First-principles data

Within DFT (LDA), CrIrTe [Cmcm] (shear strain of +3.6% between the [010] and [001] directions) is found to have a density of states within about 0.2 eV of the Fermi level of 0.409 states/eV per atom.
Al₃GaS₄Te₂ [Cm] was studied in DFT (r2SCAN), where its lowest optical phonon at the zone centre (negative if imaginary) equals 39.25 cm⁻¹.
Within DFT-PBEsol, RbKO [F-43m] (remark: without LO-TO splitting) is found to have a top optical phonon of 189 cm-1.
K₂YBiS₄ [P2/m] was studied in mTASK (remark: doubtful), where its hole mass (harmonic mean over directions) equals 0.759 m_e.
Within r2SCAN+D3(BJ), AlYO₃ [P2₁/m] is found to have a volume of 13.5 Å³/atom. Measurements on AlYO3 (P63/mmc) find a volume of 12.34 Å³/atom (diffraction).
Within PET-OMAD-S (machine-learned potential), In₃Ga₃NAs₅ [Pmm2] is found to have a volume of 23.0 Å³/atom.
Within DFT-PBEsol, MgLaCu₂ [P6₃/mmc] (remark: without LO-TO splitting) is found to have a top optical phonon of 250 cm-1.
PdIrGeSi [P4mm] was studied in vdW-DF2 (remark: doubtful: it includes the strain energy of another functional's geometry), where its energy of formation equals 0.09 eV/atom.